First-principles data

zinc-blende InSb in F-43m by DFT (PBE) → isotropic shear modulus 19.5 GPa, effective isotropic Young modulus Y 49.8 GPa, Poisson's ratio of a randomly oriented polycrystal 0.274, elastic constant C11 54.1 GPa, elastic constant C12 27.9 GPa, elastic constant C13 27.9 GPa [measured: shear modulus 22.1 GPa (isotropic average of measured elastic constants), Young's modulus 61.9 GPa (zincblende, isotropic polycrystal average), Poisson's ratio 0.298 (isotropic average of measured elastic constants), C11 67.2 GPa (zincblende, 298 K), C12 36.5 GPa (300 K)]
rock-salt magnesium monoxide by B3LYP → isotropic shear modulus 127 GPa, effective isotropic Young modulus Y 301 GPa, Poisson's ratio of a randomly oriented polycrystal 0.190, elastic constant C11 286 GPa, elastic constant C12 100 GPa, elastic constant C13 100 GPa [measured: shear modulus 131 GPa (periclase, 298 K, isotropic aggregate (VRH)), Young's modulus 332 GPa (298 K, Irtran 5), Poisson's ratio 0.175 (cubic, polycrystal, 293 K), C11 297.8 GPa (periclase, single crystal, 298 K), C12 96 GPa]
hcp elemental gadolinium in No. 194 by HSE06 hybrid DFT → isotropic shear modulus 28.0 GPa, effective isotropic Young modulus Y 67.6 GPa, Poisson's ratio of a randomly oriented polycrystal 0.206, elastic constant C11 78.5 GPa, elastic constant C12 24.2 GPa, elastic constant C13 14.6 GPa [measured: shear modulus 22.3 GPa (hcp, 293 K), Young's modulus 56.2 GPa (hcp, 293 K), Poisson's ratio 0.254 (hcp), C11 67.8 GPa (single crystal), C12 24.99 GPa (hexagonal, single crystal, 298 K), C13 21.32 GPa (hexagonal, single crystal, 298 K)]
hafnium germanate in No. 88 by DFT (PBEsol) → isotropic shear modulus 95.9 GPa, effective isotropic Young modulus Y 253 GPa, Poisson's ratio of a randomly oriented polycrystal 0.318, elastic constant C11 425 GPa, elastic constant C12 177 GPa, elastic constant C13 140 GPa
scheelite-type CaMoO4 in I41/a by HSE06+D3 → isotropic shear modulus 42.4 GPa, effective isotropic Young modulus Y 109 GPa, Poisson's ratio of a randomly oriented polycrystal 0.289, elastic constant C11 158 GPa, elastic constant C12 67.7 GPa, elastic constant C13 49.6 GPa [measured: shear modulus 40 GPa, Young's modulus 103 GPa, Poisson's ratio 0.29, C11 144 GPa (single crystal, 293 K), C12 66.4 GPa (tetragonal, single crystal, 298 K), C13 44.6 GPa (single crystal)]
fluorite-type strontium difluoride by AM05 → isotropic shear modulus 34.3 GPa, effective isotropic Young modulus Y 88.2 GPa, Poisson's ratio of a randomly oriented polycrystal 0.285, elastic constant C11 121 GPa, elastic constant C12 41.8 GPa, elastic constant C13 41.8 GPa [measured: shear modulus 34.6 GPa (fluorite, single crystal), Young's modulus 89.8 GPa (260 K, Hill average of single-crystal elastic constants), Poisson's ratio 0.288 (260 K, Hill average of single-crystal elastic constants), C11 123.5 GPa (fluorite, single crystal, 300 K, ultrasonic), C12 44.6 GPa (at room temperature, on a single crystal)]
α-elemental tin by r2SCAN meta-GGA → isotropic shear modulus 25.5 GPa, effective isotropic Young modulus Y 63.7 GPa, Poisson's ratio of a randomly oriented polycrystal 0.251, elastic constant C11 66.2 GPa, elastic constant C12 30.8 GPa, elastic constant C13 30.8 GPa [measured: C11 69 GPa (semiconducting form), C12 29 GPa (diamond); Sn (I41/amd): shear modulus 19 GPa (single crystal), Poisson's ratio 0.33 (293 K, annealed); Sn (β, I41/amd): Young's modulus 54 GPa]
CsCl-type LaAg in No. 221 by vdW-DF2 → isotropic shear modulus 13.7 GPa, effective isotropic Young modulus Y 37.4 GPa, Poisson's ratio of a randomly oriented polycrystal 0.362, elastic constant C11 58.2 GPa, elastic constant C12 38.9 GPa, elastic constant C13 38.9 GPa [measured: C11 60.3 GPa (270 K, elastic constant measurement), C12 43.2 GPa (270 K, elastic constant measurement)]
hexaboron monoxide in No. 166 by RPBE → isotropic shear modulus 203 GPa, effective isotropic Young modulus Y 466 GPa, Poisson's ratio of a randomly oriented polycrystal 0.145, elastic constant C11 566 GPa, elastic constant C12 117 GPa, elastic constant C13 45.8 GPa [measured: shear modulus 206 GPa (polycrystal), Young's modulus 459 GPa (ceramic, 298 K, with <1% B2O3, extrapolated to zero porosity)]
holmium vanadate in No. 141 by HSE06 hybrid DFT → isotropic shear modulus 56.0 GPa, effective isotropic Young modulus Y 149 GPa, Poisson's ratio of a randomly oriented polycrystal 0.327, elastic constant C11 256 GPa, elastic constant C12 49.2 GPa, elastic constant C13 90.7 GPa [measured: C11 246.4 GPa]
molybdenum boron carbide in No. 63 by HSEsol → isotropic shear modulus 223 GPa, effective isotropic Young modulus Y 557 GPa, Poisson's ratio of a randomly oriented polycrystal 0.249, elastic constant C11 626 GPa, elastic constant C12 232 GPa, elastic constant C13 243 GPa [measured: Young's modulus 460 GPa (orthorhombic)]
lutetium nickel borocarbide in No. 139 by B3LYP → isotropic shear modulus 68.9 GPa, effective isotropic Young modulus Y 184 GPa, Poisson's ratio of a randomly oriented polycrystal 0.332, elastic constant C11 271 GPa, elastic constant C12 136 GPa, elastic constant C13 142 GPa [measured: C11 293.9 GPa (77 K, ultrasonic phase method), C12 163.4 GPa (77 K, ultrasonic phase method)]
RuB2-type osmium diboride by optB88-vdW → isotropic shear modulus 163 GPa, effective isotropic Young modulus Y 414 GPa, Poisson's ratio of a randomly oriented polycrystal 0.272, elastic constant C11 526 GPa, elastic constant C12 168 GPa, elastic constant C13 123 GPa [measured: Young's modulus 410 GPa (polycrystal, nanoindentation)]
sodium bromate in No. 198 by RPBE → isotropic shear modulus 10.8 GPa, effective isotropic Young modulus Y 26.8 GPa, Poisson's ratio of a randomly oriented polycrystal 0.240, elastic constant C11 30.8 GPa, elastic constant C12 10.4 GPa, elastic constant C13 10.4 GPa [measured: shear modulus 16.68 GPa (cubic, single crystal, 298 K, Hill average of single-crystal constants, adiabatic, ultrasonic pulse), Poisson's ratio 0.263 (cubic, single crystal, 300 K, Hill average of single-crystal constants, adiabatic, ultrasonic pulse), C11 54.5 GPa (cubic, single crystal, 298 K), C12 19.1 GPa (cubic, single crystal, 298 K)]
zinc-blende aluminium antimonide by SCAN → isotropic shear modulus 32.7 GPa, effective isotropic Young modulus Y 82.1 GPa, Poisson's ratio of a randomly oriented polycrystal 0.256, elastic constant C11 86.3 GPa, elastic constant C12 41.0 GPa, elastic constant C13 41.0 GPa [measured: shear modulus 31.1 GPa (zincblende, isotropic polycrystal average), Young's modulus 79.4 GPa (zincblende, isotropic polycrystal average), Poisson's ratio 0.33 (zincblende), C11 89.4 GPa (cubic ZnS structure), C12 43.4 GPa]
alpha-dimagnesium silicate by r2SCANh → isotropic shear modulus 85.7 GPa, effective isotropic Young modulus Y 212 GPa, Poisson's ratio of a randomly oriented polycrystal 0.237, elastic constant C11 210 GPa, elastic constant C12 74.9 GPa, elastic constant C13 70.6 GPa [measured: shear modulus 81 GPa (olivine, 298 K), Young's modulus 198 GPa (296 K, from the bulk modulus and Poisson's ratio measured by Chung), Poisson's ratio 0.247 (forsterite, polycrystal, 298 K, nonporous synthetic aggregate)]